Calculated properties

crystal & symmetry & system & functional & cell volume per atom [Å^3/atom] & measured \\
\hline
zinc orthosilicate & Pmn2$_1$, no. 31 & without spin polarization & r2SCAN+rVV10 & 12.3 & Zn2SiO4 (R-3): volume = 12.46 Å³/atom (diffraction) \\